Simulation summary

When Li4CdO3 in #119 is calculated with r²SCAN+rVV10, the density is 3.95 g/cm³, the energy above competing phases is 33 meV/atom and the cohesive energy is 3.84 eV/atom.

We ran r²SCAN+U on YCoO3 in #167 (no spin) and found that its density is 6.41 g/cm³.

When Zr6FeAl2 in #189 is calculated with PBEsol, the density is 6.22 g/cm³ and the states at Fermi level is 1.21 per eV per atom.

We ran r2SCAN on ThNbN3 in #221 and found that its energy of formation is -1.34 eV/atom.

When CuBe2BS4 in #33 is calculated with HSE06, the net moment is 0.00 μB/atom.

When AcCrS3 in #74 is calculated with r²SCAN+rVV10, the largest atomic moment is 2.69 μB, the magnetisation is 0.00 T and the lead of parallel spins over the best other order is -30 meV per magnetic atom.

We ran r²SCAN+rVV10 on Cu2GeTe3 in Imm2 and found that its volume is 26.4 Å³/atom.

We ran HSE06 on monoclinic NaSbS2 in #15 and found that its computed band gap is 1.17 eV. As measured, NaSbS2 (C2/c) has a band gap of 1.73 eV (monoclinic, powder, 300 K, UV-Vis diffuse reflectance).

When LiMgAlO3 in #12 is calculated with HSE06, the computed band gap is 7.72 eV.

When Y2PI2 in #164 is calculated with r2SCAN, the phonon-limited resistivity at 300 K along the best direction is 24.77 μΩ cm, the ratio of the highest to the lowest resistivity by direction is 52.89, the phonon-limited resistivity at 77 K by Ziman's formula in r2SCAN is 5.80 μΩ cm, the rise of the phonon-limited resistivity with temperature at 300 K in r2SCAN is 0.37 % per K, the Drude lifetime of the electrons at 300 K in r2SCAN is 14.5 fs and the plasma energy in r2SCAN is 3.03 eV.

When KTa(PO4)2 in #12 is calculated with r²SCAN+rVV10, the net moment is 0.00 μB/atom.

We ran evGW0 on rock salt CsF and found that its computed band gap is 9.45 eV. When it is measured, the band gap is 10.0 eV.

We ran G₀W₀@r²SCAN (with r²SCAN's spin-orbit coupling added) on CdSb2O6 in #162 and found that its computed least direct gap by G0W0 with spin-orbit coupling is 4.40 eV and its computed excess of the least direct gap over the band gap by G0W0 with spin-orbit coupling is 0.30 eV.

When PdPS in Pbcn is calculated with optB86b-vdW, the volume is 18.2 Å³/atom.

We ran DD-RSH-CAM with spin-orbit coupling on K2TlCl3 in #123 and found that its computed excess of the least direct gap over the band gap by DD-RSH-CAM is 0.63 eV.

We ran r²SCAN+rVV10 on GeSiAs2 in P63/mmc and found that its density-of-states mass of the electrons is 0.605 mₑ, its electron mass in the lightest direction is 0.263 mₑ, its electron mass in the heaviest direction is 0.312 mₑ, its electrons' distance to the next band at their edge is 0.29 eV, its density-of-states mass of the holes is 0.444 mₑ and its hole mass in the lightest direction is 0.119 mₑ.

We ran HSE06 on BiHg2BeF7 in #1 and found that its electronic permittivity is 2.93, its lowest optical vibration at Γ is 32 cm⁻¹ and its highest vibration at Γ, with the longitudinal shift is 867 cm⁻¹.

We ran r2SCAN on Nb2MoSi2 in #127 and found that its density is 7.32 g/cm³, its cohesive energy is 6.16 eV/atom and its states at Fermi level is 0.54 per eV per atom.

When NaY(PO4)F in #12 is calculated with r2SCAN, the volume is 12.0 Å³/atom.

When Sn2SeS in Pmc21 is calculated with a calculation of effective masses (r²SCAN on HSE06+D3's structure, without spin-orbit coupling), the mean hole mass is 0.37 mₑ, the density-of-states mass of the electrons is 0.51 mₑ, the electron mass in the lightest direction is 0.14 mₑ, the electron mass in the heaviest direction is 0.58 mₑ, the electrons' distance to the next band at their edge is 0.93 eV and the density-of-states mass of the holes is 0.67 mₑ.

We ran r2SCAN on LiMgCdIn in #166 and found that its net moment is 0.00 μB/atom.

We ran r2SCAN on NaLiZnS2 in #156 and found that its electronic permittivity by r2SCAN is 4.34.

We ran r²SCAN+rVV10 on LiScPdSn in #216 and found that its density-of-states mass of the electrons is 4.71 mₑ, its electron mass in the lightest direction is 0.91 mₑ, its electron mass in the heaviest direction is 0.91 mₑ, its electrons' distance to the next band at their edge is 1.13 eV, its density-of-states mass of the holes is 2.01 mₑ and its hole mass in the lightest direction is 0.37 mₑ.

We ran isotropic Eliashberg theory in r²SCAN on Sc3PbC in Pm-3m and found that its superconducting temperature by isotropic Eliashberg theory in r2SCAN is 0.0 K.

When Sr2LaNi in #164 is calculated with r2SCAN, the density is 3.85 g/cm³, the cohesive energy is 3.17 eV/atom and the states at Fermi level is 0.73 per eV per atom.

When Cu2Al3Si3P8 in #81 is calculated with r2SCAN, the energy of formation is -0.41 eV/atom.

When RbEuS4 in #125 is calculated with r²SCAN+rVV10, the volume is 25.0 Å³/atom.

We ran HSE06 on Na3TaO4 in #12 and found that its computed least direct gap is 6.38 eV and its density is 5.31 g/cm³.

When BaIn2Ga2 in #139 is calculated with r2SCAN, the density is 6.29 g/cm³, the energy above competing phases is 42 meV/atom, the cohesive energy is 2.97 eV/atom and the states at Fermi level is 0.34 per eV per atom.

When YBiV2O8 in #82 is calculated with r²SCAN, for one domain at 0 K, the size of the longitudinal piezoelectric coefficient d along c is 0.0 pC/N.

We ran r²SCAN, for the best-conducting or the mean polarisation on D022 TaPd3 in #139 and found that its photon energy at which transitions between bands give an ε2 of 1 for the best-conducting or the mean polarisation is 0.49 eV.

When CsNaHfF6 in #216 is calculated with r²SCAN+rVV10, the density is 4.55 g/cm³, the energy above competing phases is 47 meV/atom and the cohesive energy is 5.23 eV/atom.